Computed values

When Ti3O (P-31c) at ambient pressure is measured, the volume is 13.72 Å³/atom (diffraction). According to PET-MAD-S 1.6 (machine-learned potential), Ti<sub>3</sub>O in R32, No. 155 (P = 8 GPa) has a mean atomic volume of 12.9 Å^3/atom.